First-principles data

r2SCAN+rVV10 predicts that Cu₂SnS₃ in C222 has a net moment of 0.0 μB/atom. r2SCAN+U gives spinel LiCrGeO₄ in Imma (element: Li) an energy above rivals once emptied of Li of 235 meV per atom. PBE predicts that Tl₃VSe₄ in I4̄3m has a volume of 31 Å³/atom. PBEsol predicts that CuBrCl in Cm has a width W of the frontier d bands of 0.90 eV, a strongest hopping in the frontier d bands of 0.136 eV and a spread of the frontier d orbitals' levels of 0.00 eV. r2SCAN+rVV10 gives In4Se3 in Pnnm an energy of formation of -0.6 eV/atom. PBE gives Heusler DyPd₂In a shear modulus of 31.3 GPa and a Young's modulus of 85 GPa. BEEF-vdW predicts that Mg₃BN₃ in P6₃/m (compare: mixture) has a formation energy in BEEF-vdW of -0.805 eV per atom, a spread of the formation energy over BEEF-vdW's ensemble of 0.246 eV per atom, a spread of the energy above the mixture of its competing phases of 26 meV per atom and a share of the ensemble in which it lies below the mixture of its competing phases of 2 %. When TaO2F (Pm-3m) is measured, the optical gap is 4.1 eV (powder, diffuse reflectance). HSE06 gives TaO₂F in P4/mmm a calculated band gap of 3.1 eV. When Ru3Sn7 (Im-3m) is measured, the volume is 20.46 Å³/atom (293 K, diffraction). r²SCAN predicts that Ru3Sn7 in Im-3m has a volume of 21 Å³/atom. Experiment gives NaInS2 (R-3m) a band gap of 2.3 eV. G0W0 with the Bethe-Salpeter equation (from r2SCAN) gives NaInS2 in R-3m (remark: estimated for the indirect exciton, with the direct one at 3.30 eV) a calculated optical gap by G0W0 and the Bethe-Salpeter equation of 3.05 eV. PBE gives CsMnP in P4/nmm a largest atomic moment of 2.97 μB, a magnetisation of 0.00 T, a size of the spin polarisation at Fermi level of 0.0 % and a lead of parallel spins over the best other order of -111 meV per magnetic atom. r²SCAN gives TcO(SO4) in Cmc21 a volume of 13 Å³/atom. r2SCAN+U gives CoO(OH) in R3m a calculated band gap of 2.7 eV. r2SCAN+U predicts that orthorhombic CaMnO₃ has a net moment of 0.0 μB/atom. PBE predicts that Dy3NiPd2Sn3 in P-62m has an energy of formation of -0.9 eV/atom. r²SCAN gives BaB₂S₂O₁₀ in P3₂21 a net moment of 0.0 μB/atom.